When Ti4CN in F222 is calculated with PBEsol, the mean atomic volume is 12.7 Å³/atom.
We ran PET-OMat-S (machine-learned potential) on ε-Ti2N in P42/mnm and found that its mean atomic volume is 12.4 Å³/atom. Measurements on Ti2N (P42/mnm) find a volume of 12.37 Å³/atom (diffraction).
We ran PBE on TiWC₂ in R3̄m and found that its mean atomic volume is 10.3 Å³/atom.
We ran PBE+D3(BJ) on 3R-NbS₂ and found that its mean atomic volume is 18.5 Å³/atom.
When SnSi₄C₅ in Cm is calculated with PET-MAD-S 1.6 (machine-learned potential), the mean atomic volume is 11.4 Å³/atom.
When BiSb3S6 in Cm is calculated with rev-vdW-DF2, the mean atomic volume is 24.7 Å³/atom.
We ran PBEsol on LaIn in I4/mmm and found that its mean atomic volume is 28.9 Å³/atom.
When α-MgH₂ is calculated with PET-MAD-S 1.6 (machine-learned potential), the mean atomic volume is 10.0 Å³/atom. In experiments on it, the volume is 10.27 Å³/atom (diffraction).
We ran rev-vdW-DF2 on ScNbSe₄ in P2/m and found that its mean atomic volume is 23.6 Å³/atom.
We ran MEAM (force field) on L12 FeNi₃ in Pm3̄m and found that its mean atomic volume is 11.2 Å³/atom. When it is measured, the volume is 11.14 Å³/atom (diffraction).
We ran PBE on HfZrTi2Ge2Si6 in C2 and found that its mean atomic volume is 15.8 Å³/atom.
We ran PET-MAD-S 1.6 (machine-learned potential) on Mg₄SiGe₃N₈ in P1 and found that its mean atomic volume is 11.5 Å³/atom.